Computed values

Q: What does GGA-PBEsol give for Th$_2$SiGeTe$_2$ (P4/nmm, #129) (2 + 2 superlattice)?
A: The volume is 26.0 Å³ per atom.

Task: estimate the MACE-MPA-0 (machine-learned potential) result for ScHgInC$_2$ (P-4m2, #115).
Answer: volume 17.8 Å³ per atom

Task: estimate the DFT-LDA result for D0a MoNi$_3$.
Answer: volume 11.1 Å³ per atom
When it is measured, the volume is 11.90 Å³/atom (diffraction).

Task: estimate the PBE+D4 result for InGa$_3$As$_2$P$_2$ (Pm, #6) (2 + 2 superlattice).
Answer: volume 22.9 Å³ per atom

Q: What does PET-OMat-S (machine-learned potential) give for Mg$_3$Zn$_3$S$_2$Se$_4$ (Pmn2$_1$, #31) (2 + 2 superlattice)?
A: The volume is 24.0 Å³ per atom.

Q: What does SevenNet-0 (machine-learned potential) give for CdZnAsI (R3m, #160) (remark: doubtful: it relaxed to a cell whose proportions differ from the given one's by over 8%)?
A: The volume is 34.6 Å³ per atom.

Q: What does GGA-PBE give for ordered AlAs$_{0.5}$P$_{0.5}$ (P-4m2, #115)?
A: The volume is 22.1 Å³ per atom.

Task: estimate the r²SCAN result for BiSb (P2/m, #10) (1 + 1 superlattice).
Answer: volume 34.4 Å³ per atom